DFT results

1. Li2ZnGeS4 (Pmn21): DFT-LDA electron effective mass 0.28 m_e
2. Mg5ZnSe3Te3 (P3m1), +1.5% biaxial strain in the (11-20) plane: BLYP electron effective mass 0.16 m_e
3. C4H8N10O8 (P-1, No. 2), at 6 GPa: DFT-LDA electron effective mass 2.98 m_e
4. MoSe2 (P-6m2), at 1 GPa: mTASK (remark: doubtful) electron effective mass 0.82 m_e [experiment: MoSe2 (1H monolayer, P63/mmc): electron mass = 0.8 m_e (monolayer, temperature dependence of Shubnikov-de Haas oscillation amplitude)]
5. LaTaN2O (Fmmm), -1.5% uniaxial strain along [100]: DFT (PBEsol) (remark: doubtful) electron effective mass 0.35 m_e
6. CO2 (Pnma, No. 62): r2SCAN+D3(BJ) electron effective mass 0.75 m_e
7. C6H6N4O2 (P-1, No. 2), +3% biaxial strain in the (001) plane: HISS (remark: doubtful) electron effective mass 3.86 m_e
8. NiO7S2 (P-1, No. 2): DFT (PBEsol) (remark: doubtful) electron effective mass 2.26 m_e
9. borazine (BH2N), at 0.5 GPa: HISS electron effective mass 1.50 m_e
10. GeMg2O4 (P-3m1, No. 164): PBEsol+D3 electron effective mass 0.37 m_e
11. Au2C2N2SeS (Pm): DFT (PBEsol) electron effective mass 1.21 m_e
12. Ba3BiNa3Sb2 (P-62m, No. 189), at 3 GPa: vdW-DF3-opt2 electron effective mass 0.22 m_e
13. Sc2AsSbO8 (Cmmm): r2SCAN+rVV10 electron effective mass 0.36 m_e
14. ScInS2 (P63/mmc), -1% biaxial strain in the (10-10) plane: DFT-LDA electron effective mass 0.40 m_e
15. Cs3NaSe4 (Immm, No. 71), on the lattice of Cs3NaTe4: DFT (r2SCAN) electron effective mass 0.55 m_e
16. Sr2MgSe3 (P-3m1), on the lattice of Sr2MgS3: DFT (r2SCAN) electron effective mass 0.36 m_e